Calculated properties

* BaCaTi2O6 (P4/mmm, #123), biaxial ε_∥ = +0.75%, (001) plane: PBEsol cell length a 3.947 Å, length of lattice vector c 7.781 Å, volumetric mass density 5.056 g cm⁻³, avg. NN distance r_NN 2.104 Å, shortest Ti–X distance (X in the first shell) 1.885 Å, maximum first-shell Ti–neighbour separation r_max 2.006 Å
* Nb3ReS4Se4 (P3m1), +2% biaxial strain in the (0001) plane: r²SCAN+D3(BJ) cell length a 3.442 Å, length of lattice vector c 24.55 Å, volumetric mass density 5.994 g cm⁻³, avg. NN distance r_NN 2.505 Å, shortest Se–X distance (X in the first shell) 2.532 Å, maximum first-shell Se–neighbour separation r_max 2.617 Å
* GaAl2B3N6 (Cm, #8), +1.5% uniaxial deformation along [100]: PBEsol cell length a 10.73 Å, b-axis length 2.821 Å, length of lattice vector c 6.814 Å, volumetric mass density 4.010 g cm⁻³, avg. NN distance r_NN 1.670 Å, shortest Ga–X distance (X in the first shell) 1.845 Å
* NaYIr5Ag5 (Cmm2, #35), pressure: 12 GPa: PBEsol cell length a 5.189 Å, b-axis length 9.101 Å, length of lattice vector c 8.614 Å, volumetric mass density 13.16 g cm⁻³, avg. NN distance r_NN 2.598 Å, shortest Na–X distance (X in the first shell) 2.708 Å
* BiSbO4 (P-4m2), at 5 GPa: PBEsol cell length a 3.631 Å, length of lattice vector c 5.606 Å, volumetric mass density 8.868 g cm⁻³, avg. NN distance r_NN 2.184 Å, shortest Sb–X distance (X in the first shell) 2.084 Å, maximum first-shell Sb–neighbour separation r_max 2.084 Å
* orthorhombic magnesium silicon nitride (Pna21, #33): PBE cell length a 5.309 Å, b-axis length 6.495 Å, length of lattice vector c 5.027 Å, volumetric mass density 3.081 g cm⁻³, avg. NN distance r_NN 1.836 Å, shortest Mg–X distance (X in the first shell) 2.081 Å [experimental value: a = 5.282, b = 6.459, c = 4.986 Å (293 K, powder XRD, on the paper's own axes), density = 3.12 g/cm³ (X-ray density, X-ray powder diffraction)]
* Zr2CN (P4/mmm, #123): PBEsol cell length a 3.261 Å, length of lattice vector c 4.609 Å, volumetric mass density 7.061 g cm⁻³, avg. NN distance r_NN 2.304 Å, shortest Zr–X distance (X in the first shell) 2.304 Å, maximum first-shell Zr–neighbour separation r_max 2.306 Å
* CrFeO3 (R-3, #148), +1.2% uniaxial deformation along [0001]: PBE cell length a 5.013 Å, length of lattice vector c 13.89 Å, volumetric mass density 5.137 g cm⁻³, avg. NN distance r_NN 1.942 Å, shortest O–X distance (X in the first shell) 1.939 Å, maximum first-shell O–neighbour separation r_max 2.251 Å [experimental value: unstrained CrFeO3 (R-3c): density = 5 g/cm³]